{"formula": "Ca3Ga2O6", "sg": "P2_1, No. 4", "case": "gap: HSE06, wavelength: 205, thickness: 500", "xc": "an independent-particle absorption spectrum (r2SCAN, shifted to HSE06's gap)", "calculated absorption onset relative to the band gap [eV]": 0.25, "205 nm refractive index": 2.05, "birefringence Δn at 205 nm": 0.110}
{"formula": "Ga2SiTe", "sg": "I-42d", "case": "gap: HSE06, wavelength: 2000, thickness: 500", "xc": "an independent-particle absorption spectrum (r2SCAN, shifted to HSE06's gap)", "calculated absorption onset relative to the band gap [eV]": 0.31, "2000 nm refractive index": 3.44, "birefringence Δn at 2000 nm": 0.034}
{"formula": "Cu2MgSiTe3S", "sg": "Cm, No. 8", "xc": "an independent-particle absorption spectrum (r2SCAN, shifted to HSE06's gap)", "calculated absorption onset relative to the band gap [eV]": 0.17, "birefringence Δn at 589 nm": 0.293, "589 nm refractive index": 3.28}
{"formula": "chalcopyrite In0.5Ga0.5P", "case": "gap: HSE06, wavelength: 775, thickness: 500", "xc": "an independent-particle absorption spectrum (r2SCAN, shifted to HSE06's gap)", "calculated absorption onset relative to the band gap [eV]": 0.05, "775 nm refractive index": 3.21, "birefringence Δn at 775 nm": 0.018}
{"formula": "tetragonal LaOF", "sg": "P4/nmm, No. 129", "xc": "an independent-particle absorption spectrum (r2SCAN, shifted to HSE06's gap)", "calculated absorption onset relative to the band gap [eV]": 0.27, "birefringence Δn at 589 nm": 0.046, "589 nm refractive index": 1.82}
{"formula": "Rb2BaCr2O8", "sg": "R-3m, No. 166", "xc": "r2SCAN+U", "calculated absorption onset relative to the band gap [eV]": 0.17, "birefringence Δn at 589 nm": 0.022, "589 nm refractive index": 2.14}
{"formula": "hexagonal perovskite RbMgH3", "sg": "P6_3/mmc, No. 194", "xc": "an independent-particle absorption spectrum (r2SCAN, shifted to HSE06's gap)", "calculated absorption onset relative to the band gap [eV]": 1.26, "birefringence Δn at 589 nm": 0.003, "589 nm refractive index": 1.83}
{"formula": "SrCd3O4", "sg": "Cmmm, No. 65", "case": "gap: G0W0, wavelength: 589, thickness: 500", "xc": "an independent-particle absorption spectrum (r2SCAN, shifted to G0W0's gap)", "calculated absorption onset relative to the band gap [eV]": 0.81, "589 nm refractive index": 2.32, "birefringence Δn at 589 nm": 0.011}
{"formula": "NaInSe2", "sg": "R-3m, No. 166", "xc": "an independent-particle absorption spectrum (r2SCAN, shifted to r2SCAN+rVV10's gap)", "calculated absorption onset relative to the band gap [eV]": 0.63}
{"formula": "MnZrO3", "sg": "R3c, No. 161", "case": "gap: own, wavelength: 370, thickness: 500", "xc": "r²SCAN", "calculated absorption onset relative to the band gap [eV]": 0.04, "370 nm refractive index": 2.24, "birefringence Δn at 370 nm": 0.203}
{"formula": "orthorhombic Sc2W3O12", "xc": "an independent-particle absorption spectrum (r2SCAN, shifted to HSE06's gap)", "calculated absorption onset relative to the band gap [eV]": 0.12, "birefringence Δn at 589 nm": 0.010, "589 nm refractive index": 1.81}
{"formula": "barite-type BaSeO4", "xc": "an independent-particle absorption spectrum (r2SCAN, shifted to HSE06's gap)", "calculated absorption onset relative to the band gap [eV]": 0.58, "birefringence Δn at 589 nm": 0.033, "589 nm refractive index": 1.75}
{"formula": "anticotunnite Cs2Se", "xc": "an independent-particle absorption spectrum (r2SCAN, shifted to HSE06's gap)", "calculated absorption onset relative to the band gap [eV]": 0.37}
{"formula": "Ca2SnO4", "sg": "Pbam, No. 55", "xc": "an independent-particle absorption spectrum (r2SCAN, shifted to HSE06's gap)", "calculated absorption onset relative to the band gap [eV]": 0.18, "birefringence Δn at 589 nm": 0.036, "589 nm refractive index": 1.89}
{"formula": "CrTa2O6", "sg": "P21/c", "case": "gap: HSE06, wavelength: 193, thickness: 500", "xc": "an independent-particle absorption spectrum (r2SCAN+U, shifted to HSE06's gap)", "calculated absorption onset relative to the band gap [eV]": 0.20, "193 nm refractive index": 2.47, "birefringence Δn at 193 nm": 0.274}
{"formula": "pyrochlore Y2Ti2O7", "case": "gap: HSE06, wavelength: 589, thickness: 500", "xc": "an independent-particle absorption spectrum (r2SCAN, shifted to HSE06's gap)", "calculated absorption onset relative to the band gap [eV]": 0.02, "589 nm refractive index": 2.24, "birefringence Δn at 589 nm": 0.000, "experiment": "refractive index 2.34 (quoted bulk value)"}
{"formula": "ordered Ge0.4375Si0.5625", "sg": "P1, No. 1", "xc": "an independent-particle absorption spectrum (r2SCAN, shifted to HSE06's gap)", "calculated absorption onset relative to the band gap [eV]": 1.17}
{"formula": "YSb3Te6", "sg": "R3m, No. 160", "xc": "an independent-particle absorption spectrum (r2SCAN+D4, shifted to HSE06's gap)", "calculated absorption onset relative to the band gap [eV]": 0.09, "birefringence Δn at 589 nm": 2.343, "589 nm refractive index": 5.43}
{"formula": "ZnSe", "xc": "an independent-particle absorption spectrum (r2SCAN+rVV10, shifted to G0W0's gap)", "calculated absorption onset relative to the band gap [eV]": 0.02}
{"formula": "Zn2GeO4", "sg": "R-3", "case": "gap: own, wavelength: 589, thickness: 500", "xc": "r²SCAN", "calculated absorption onset relative to the band gap [eV]": 0.07, "calculated Kane energy EP of the lowest direct interband transition [eV]": 0.00, "589 nm refractive index": 1.89, "birefringence Δn at 589 nm": 0.029, "experiment": "refractive index 1.802 (hexagonal, at 589 nm, along c)"}
{"formula": "Pb5Bi2Te8", "sg": "P-3m1, No. 164", "case": "gap: own, wavelength: 589, thickness: 500", "xc": "r²SCAN", "calculated absorption onset relative to the band gap [eV]": 0.22, "calculated Kane energy EP of the lowest direct interband transition [eV]": 0.39, "589 nm refractive index": 7.45, "birefringence Δn at 589 nm": 0.213}
{"formula": "Cu2HgSiS4", "sg": "I-42m", "xc": "an independent-particle absorption spectrum (r2SCAN+rVV10, shifted to HSE06's gap)", "calculated absorption onset relative to the band gap [eV]": 0.03, "birefringence Δn at 589 nm": 0.222, "589 nm refractive index": 3.01}
{"formula": "RbPbIO6", "sg": "P312", "xc": "an independent-particle absorption spectrum (r2SCAN, shifted to HSE06's gap)", "calculated absorption onset relative to the band gap [eV]": 0.85, "birefringence Δn at 589 nm": 0.117, "589 nm refractive index": 1.83}
{"formula": "AgIn3As2S2", "sg": "P-4m2, No. 115", "case": "gap: HSE06, wavelength: 589, thickness: 500", "xc": "an independent-particle absorption spectrum (r2SCAN+rVV10, shifted to HSE06's gap)", "calculated absorption onset relative to the band gap [eV]": 0.03, "589 nm refractive index": 3.07, "birefringence Δn at 589 nm": 0.009}
{"formula": "ordered Ba0.4Sr0.4Ca0.2TiO3", "sg": "Pm, No. 6", "xc": "an independent-particle absorption spectrum (r2SCAN, shifted to HSE06's gap)", "calculated absorption onset relative to the band gap [eV]": 0.58, "birefringence Δn at 589 nm": 0.054, "589 nm refractive index": 2.26}
{"formula": "ordered Mg0.25Zn0.75S", "sg": "P-43m, No. 215", "xc": "an independent-particle absorption spectrum (r2SCAN, shifted to HSE06's gap)", "calculated absorption onset relative to the band gap [eV]": 0.02, "birefringence Δn at 589 nm": 0.000, "589 nm refractive index": 2.28}
{"formula": "post-titanite CaGe2O5", "xc": "an independent-particle absorption spectrum (r2SCAN, shifted to HSE06's gap)", "calculated absorption onset relative to the band gap [eV]": 0.22, "birefringence Δn at 589 nm": 0.068, "589 nm refractive index": 1.87}
{"formula": "wurtzite-derived ZnTiN2", "xc": "an independent-particle absorption spectrum (r2SCAN, shifted to HSE06's gap)", "calculated absorption onset relative to the band gap [eV]": 0.45, "birefringence Δn at 589 nm": 0.071, "589 nm refractive index": 2.69}
{"formula": "MgSb2O6", "sg": "P42/mnm", "case": "gap: HSE06, wavelength: 589, thickness: 500", "xc": "an independent-particle absorption spectrum (r2SCAN, shifted to HSE06's gap)", "calculated absorption onset relative to the band gap [eV]": 0.77, "589 nm refractive index": 1.92, "birefringence Δn at 589 nm": 0.080, "experiment": "refractive index 1.885 (bystromite, at 589 nm)"}
{"formula": "HP-Bi2O3", "xc": "an independent-particle absorption spectrum (r2SCAN, shifted to HSE06's gap)", "calculated absorption onset relative to the band gap [eV]": 0.16, "birefringence Δn at 589 nm": 0.045, "589 nm refractive index": 2.56, "experiment": "Bi2O3 (α (bismite), P21/c): refractive index 2.42 (at 589 nm)"}
{"formula": "Sr2Mg3H10", "sg": "C2/m", "xc": "an independent-particle absorption spectrum (r2SCAN, shifted to HSE06's gap)", "calculated absorption onset relative to the band gap [eV]": 0.50, "birefringence Δn at 589 nm": 0.018, "589 nm refractive index": 2.01}
{"formula": "Ni2GeO4", "sg": "Fd-3m, No. 227", "case": "gap: own, wavelength: 413, thickness: 200", "xc": "r2SCAN+U", "calculated absorption onset relative to the band gap [eV]": 0.94, "calculated Kane energy EP of the lowest direct interband transition [eV]": 0.00, "413 nm refractive index": 2.24, "birefringence Δn at 413 nm": 0.011}